When rhombohedral Cs3RhF6 (space group R-3, No. 148) is calculated with DFT-LDA, the mean electronic relative permittivity is 2.738, the long-wavelength refractive index (mean over directions) is 1.655 and the birefringence (extraordinary less ordinary index) is 0.005. We ran HSE06 hybrid DFT on tetragonal IrNiCu (space group I4mm, No. 107) and found that its volume is 12 Å³/atom. When monoclinic ZrHf2TaN4 (space group P2/m, No. 10) (on the lattice of ZrTi2TaN4) is calculated with DFT (PBEsol), the density of states within about 0.2 eV of the Fermi level is 0.306 states/eV per atom. When tetragonal RuO4 (space group I-42m, No. 121) (at 3 GPa) is calculated with PET-MAD-S 1.6+D3(BJ) (machine-learned potential), the volume is 13 Å³/atom. We ran vdW-DF-cx on Hf3N4 (space group R-3m) (remark: doubtful: it includes the strain energy of another functional's geometry) and found that its formation energy is -1.8 eV/atom. We ran DFT (PBEsol) on PuCl3 (space group P63/m) (+3% biaxial strain in the (0001) plane) and found that its strain normal to the (0001) plane is -2.553 %. We ran PET-OMAD-S (machine-learned potential) on monoclinic Au2CdSnSeTe3 (space group Cm, No. 8) (remark: without LO-TO splitting) and found that its highest zone-center phonon is 188 cm-1. When tetragonal MoCo3 (space group I4/mmm, No. 139) is calculated with DFT (PBEsol), the volume is 11 Å³/atom. In experiments on MoCo3 (P63/mmc), the volume is 11.69 Å³/atom (diffraction). When Cd4Pb2Se3STe2 (space group C2) is calculated with DFT (PBEsol), the volume is 33 Å³/atom. When cubic Ba2ZrGeO6 (space group Fm-3m, No. 225) is calculated with evGW0@r2SCAN, the theoretical band gap is 6.0 eV. When tetragonal BaMg4GeSi2 (space group P4/mmm, No. 123) is calculated with PET-OMat-S (machine-learned potential) (remark: without LO-TO splitting), the highest zone-center phonon is 354 cm-1. When orthorhombic ZrZn5 (space group Cmmm, No. 65) is calculated with r2SCAN meta-GGA (remark: without LO-TO splitting), the highest zone-center phonon is 231 cm-1. We ran HSE06 hybrid DFT on YSc2In3Se6 (space group C2/m) and found that its theoretical smallest direct gap is 1.337 eV. When tetragonal InAl5 (space group P4/mmm, No. 123) is calculated with DFT (PBEsol), the lowest optical phonon at the zone centre (negative if imaginary) is 35.42 cm⁻¹, the resistivity from phonons at 300 K (in the basal plane) is 4.053 μΩ cm, the resistivity from phonons at 300 K (along c) is 5.283 μΩ cm, the electron-phonon coupling constant λ is 0.581 and the electrons' mean free path at 300 K is 13.27 nm. When trigonal TiPt2S5Se (space group P3m1, No. 156) is calculated with rVV10, the formation energy is -0.7 eV/atom. We ran SCAN+rVV10 on orthorhombic Al4GaP3Se3 (space group Pmm2, No. 25) and found that its theoretical band gap is 1.3 eV. We ran rVV10 on monoclinic WTlOI2Br2 (space group C2/m, No. 12) and found that its volume is 29 Å³/atom. When AlIn4P4Sb (space group P1) is calculated with DFT (PBEsol), the Vickers hardness (empirical estimate) is 4.775 GPa, the longitudinal speed of sound in a polycrystal is 4.755 km/s, the transverse speed of sound in a polycrystal is 2.594 km/s and the elastic Debye temperature is 291.2 K. We ran r2SCAN meta-GGA on cubic Ba2AlNbO6 (space group Fm-3m, No. 225) and found that its static dielectric constant is 28. We ran DFT (PBEsol) on monoclinic NaLiZnSnSe4 (space group Pc, No. 7) (on the lattice of NaLiZnGeSe4) (remark: without LO-TO splitting) and found that its highest zone-center phonon is 371 cm-1. We ran r2SCAN+D3(BJ) on kesterite Cu2ZnSnSe4 (-1% uniaxial strain along [001]) and found that its volume is 23 Å³/atom. Measurements on unstrained Cu2ZnSnSe4 (I-42m) find a volume of 22.93 Å³/atom (diffraction). We ran MACE-MPA-0 (machine-learned potential) on orthorhombic Si2GeP4 (space group Imma, No. 74) and found that its shear modulus (Hill average) is 29.98 GPa, its Young's modulus (Hill average) is 81.83 GPa, its highest zone-centre vibration of the computed cell is 403.1 cm⁻¹, its energy of mixing from Ge3P4 and Si3P4 in the Fd-3m structure is 25.05 meV/atom, its Poisson's ratio (Hill average) is 0.365 and its longitudinal speed of sound in a polycrystal is 6.507 km/s. When orthorhombic MnO2 (space group Pnnm, No. 58) is calculated with AM05, the magnetic moment is 0.0 μB/atom. We ran SevenNet-l3i5 (machine-learned potential) on orthorhombic ScGa2AlN4 (space group Pmm2, No. 25) and found that its shear modulus (Hill average) is 72.08 GPa, its Young's modulus (Hill average) is 188.4 GPa, its Poisson's ratio (Hill average) is 0.307, its longitudinal speed of sound in a polycrystal is 7.545 km/s, its transverse speed of sound in a polycrystal is 3.981 km/s and its elastic Debye temperature is 575.5 K.